First-principles data

β-MgMoO4 [C2/m] by r2SCAN+rVV10 => theoretical least direct gap 4.12 eV; vs measured: band gap = 4.97 eV (single crystal, optical absorption edge)
RbSrAlF6 [I-4] by DFT-HSE06 => formation energy -3.64 eV/atom
K2Mo4O13 [P-1] by DFT-r2SCAN => electronic permittivity by r2SCAN 3.40
cesium chromium fluoride CsCr₂F₆ [No. 62] by r2SCAN+U (remark: the magnetic order is undecided) => net magnetic moment 0.78 μB/atom